First-principles data

| compound | symmetry | case | theory | remark | result | experimental value |
|---|---|---|---|---|---|---|
| Ca4Sn3O10 | I4/mmm | - | SCAN0 | - | calculated minimum direct band gap 5.525 eV | - |
| InAl<sub>5</sub>As<sub>3</sub>P<sub>3</sub> | P3m1, no. 156 | -1.5% uniaxial strain along [11-20] | HSE06 | - | calculated minimum direct band gap 1.964 eV; directional harmonic mean hole mass ⟨1/m<sub>h</sub>*⟩⁻¹ 0.316 m0; strain energy per atom 1.916 meV per atom; applied uniaxial stress (σ > 0 for tension) -1.821 GPa | - |
| Ag<sub>2</sub>CdSnS<sub>4</sub> | Ama2, no. 40 | - | evGW0@r²SCAN | - | calculated minimum direct band gap 0.898 eV | - |
| Ba<sub>3</sub>ZnP<sub>2</sub>O | P4/mmm, no. 123 | - | evGW@r²SCAN | - | calculated minimum direct band gap 1.696 eV | - |
| C<sub>16</sub>H<sub>14</sub>IN<sub>3</sub>Se<sub>2</sub> | P1, no. 1 | - | HSEsol | - | calculated minimum direct band gap 3.598 eV | - |
| C<sub>10</sub>O<sub>10</sub>Re<sub>2</sub> | C2/c, no. 15 | - | HSE12s | - | calculated minimum direct band gap 3.835 eV | - |
| β-CuCNS | R3m | -1.6% uniaxial strain along [11-20] | HSE06 | - | calculated minimum direct band gap 3.689 eV; directional harmonic mean hole mass ⟨1/m<sub>h</sub>*⟩⁻¹ 0.689 m0; strain energy per atom 0.413 meV per atom; applied uniaxial stress (σ > 0 for tension) -0.524 GPa | CuCNS (rhombohedral beta-CuCNS, R3m): smallest direct gap 3.84 eV (film, UV-vis absorption) |
| C<sub>7</sub>H<sub>8</sub>Se | P2<sub>1</sub>, no. 4 | at 1 GPa | rVV10 | - | calculated minimum direct band gap 2.834 eV | - |
| Mg<sub>3</sub>Pb<sub>4</sub>S<sub>7</sub> | R-3m, no. 166 | +0.75% shear strain between [1-100] and [0001] | HSE06 | - | calculated minimum direct band gap 1.359 eV; strain energy per atom 0.191 meV per atom; shear stress 0.350 GPa | - |
| PdGeS | Pca21 | +1.5% biaxial strain in the (010) plane | LDA | doubtful: the gap is so narrow that the bands may be crossed or inverted | calculated minimum direct band gap 0.455 eV | - |
| GeSi5N8 | F-43m | - | HSEsol | - | calculated minimum direct band gap 4.813 eV | - |
| CuSiAsS | R3m | - | LDA | doubtful: the gap is so narrow that the bands may be crossed or inverted | calculated minimum direct band gap 0.377 eV | - |